DFT results

1. O6Pb2TiZr (No. 99): DFT (PBE) lattice constant a 4.002 Å, lattice constant c 8.909 Å, density 7.558 g/cm³, mean distance to the nearest neighbour 2.068 Å
2. CaCu5-type Cu5Y, -1% (0001) biaxial strain: DFT (PBEsol) volume 14.2 Å³ per atom [experimental value: unstrained Cu5Y (P6/mmm): volume = 14.81 Å³/atom (diffraction)]
3. FeNi4Ru3 (No. 166), external pressure of 5 GPa: DFT (PBEsol) density of states within about 0.2 eV of the Fermi level 1.444 states/eV per atom, spin polarisation near the Fermi level -14.18 %, largest spin moment on one atom 2.482 μB
4. Mo2S3Se (No. 11), -1.2% (001) biaxial strain: r2SCAN+D3(BJ) energy relative to the unstrained cell 4.932 meV/atom, mean in-plane stress, positive in tension -3.410 GPa
5. Ag2Cs2Se4Ti (No. 132): r2SCAN meta-GGA (remark: doubtful: it includes the strain energy of another functional's geometry) energy of formation -1.11 eV per atom
6. HfO4Ti (No. 115): DFT (PBE) (remark: doubtful: it includes the strain energy of another functional's geometry) energy of formation -3.20 eV per atom [experimental value: HfO4Ti (orthorhombic alpha-PbO2 type, disordered, Pbcn): formation enthalpy = -2034 kJ/mol, or -3.513 eV/atom (powder, 298 K, oxide-melt solution calorimetry with tabulated oxide enthalpies)]
7. MoSSe3Ta (No. 156), +1% (0001) biaxial strain: PBE+D3(BJ) strain normal to the (0001) plane -0.307 %
8. Cd4SSeTe2 (Pm): DFT (PBEsol) (remark: without LO-TO splitting) top optical phonon 260 cm⁻¹
9. half-Heusler NiSbSc (No. 216): MACE-MPA-0 (machine-learned potential) bulk modulus 120 GPa
10. GdPb2Ru2 (No. 139): DFT (PBEsol) volume 22.4 Å³ per atom
11. AgBiO4Pt2 (No. 139): DFT (PBE) density of states within about 0.2 eV of the Fermi level 0.996 states/eV per atom
12. Co2InSb (P21): DFT (PBE) net moment 0.37 μB per atom
13. BaCaO6Sn2 (No. 123): r2SCAN meta-GGA energy of formation -2.43 eV per atom
14. Ga2AlPAs2 (Imm2), -1% biaxial strain in the (001) plane: PET-OMat-S (machine-learned potential) volume 22.5 Å³ per atom
15. Al3GaIn2P6 (No. 115), -3% (110) biaxial strain: DFT (PBEsol) hole mass (harmonic mean over directions) 0.259 m_e, energy relative to the unstrained cell 14.91 meV/atom, mean in-plane stress, positive in tension -3.749 GPa
16. Ca2GdGaAs3 (Pnma): PBE+U largest spin moment on one atom 7.020 μB